When CuPtMg2 [#225] is calculated with DFT-r2SCAN, the intensity reflection coefficient at 450 nm is 69 %, the intensity reflection coefficient at 550 nm is 61 %, the intensity reflection coefficient at 633 nm is 74 % and the intensity reflection coefficient at 650 nm is 77 %. When Pt4PdTi [#65] is calculated with DFT-r2SCAN, the D(EF) is 0.69 per eV per atom. We ran DFT-r2SCAN on Al2Au4Gd3 [#12] and found that its product of resistivity and electron mean free path along the least favourable axis is 36.5 ×10⁻¹⁶ Ω m². When Ni2CeP2 [#139] is calculated with DFT-r2SCAN, the intensity reflection coefficient at 450 nm is 41 %, the intensity reflection coefficient at 550 nm is 47 %, the intensity reflection coefficient at 633 nm is 55 % and the intensity reflection coefficient at 650 nm is 56 %. When InFe2Br8 [#8] is calculated with DFT-HSE06, the calculated band-gap energy is 1.42 eV. We ran r2SCAN+rVV10 shifted to the HSE06 gap on CeLa3Cs4S8 [#166] and found that its E_onset (direct absorption, α = 1/μm) is 5.10 eV, its calculated onset–gap separation (E_onset − E_gap) is 2.18 eV, its E_onset (direct absorption, α = 10/μm) is 5.22 eV, its optical absorption coefficient for vertical transitions at a wavelength of 589 nm is 0.00 per μm and its ideal solar cell efficiency for a 0.5 μm thick absorber with direct absorption only is 1.5 %. Measurements on Au2S (Pn-3m) find a volume of 21.09 Å³/atom (diffraction). We ran DFT-r2SCAN on Au2S [Pn-3m] and found that its average volume per atom is 24.5 A^3/atom. We ran DFT-r2SCAN on Sn2Ag3Mg2 [#71] and found that its average Bader charge of Mg is 1.53 e, its average Bader charge of Ag is -0.83 e and its average Bader charge of Sn is -0.30 e.